Simulation summary

Zn4ZrSb2As2 (P4/mmm), +3% biaxial strain in the (001) plane; PET-OMAD-S (machine-learned potential); volume 22.6 Å³ per atom
ordered Si0.5Sn0.5 (P-3m1, No. 164); GFN1-xTB (tight binding) (remark: without LO-TO splitting); top optical phonon 411 cm⁻¹
PtAu (R-3m, No. 166); DFT-LDA; energy of formation 0.03 eV per atom
SnCd3Br8 (P-6m2, No. 187); rev-vdW-DF2; volume 32.3 Å³ per atom
MnCoSi (Pnma, No. 62); GGA-PBEsol; density of states within about 0.4 eV of the Fermi level 0.736 states/eV per atom; spin polarisation near the Fermi level -18.17 %; largest spin moment on one atom 2.718 μB [experimental value: ordered moment = 2.2 μB (for Mn, roughly, in the non-collinear state)]
Sb4Se3Te3, sheet, +1.5% biaxial strain in its plane; LAK; mean electron mass 0.14 electron masses
GdZnPO (R-3m), +1% uniaxial strain along [1-100]; GGA-PBEsol; lattice constant a 3.907 Å; lattice constant c 30.12 Å; density 6.792 g/cm³; mean distance to the nearest neighbour 2.319 Å; shortest distance from P to its first shell of neighbours 2.366 Å; longest distance from P to its first shell of neighbours 2.519 Å [experimental value: unstrained GdZnPO (R-3m): a = 3.918, c = 30.531 Å (single crystal, 300 K, single-crystal X-ray diffraction)]
beta-Ge3N4 (P63/m); GGA-PBE; theoretical smallest direct gap 1.865 eV
Pt (Fm-3m); WC; volume 15.2 Å³ per atom [experimental value: volume = 15.08 Å³/atom (diffraction)]
skutterudite RhSb3; GGA-PBEsol; volume 24.7 Å³ per atom [experimental value: volume = 24.59 Å³/atom (diffraction)]
ScGaP2O8 (P-4); r²SCAN (remark: doubtful); hole mass (harmonic mean over directions) 5.954 m_e
ordered TlGeCl1.5Br1.5 (P-4m2, No. 115); HSE06@PBE; theoretical smallest direct gap 0.693 eV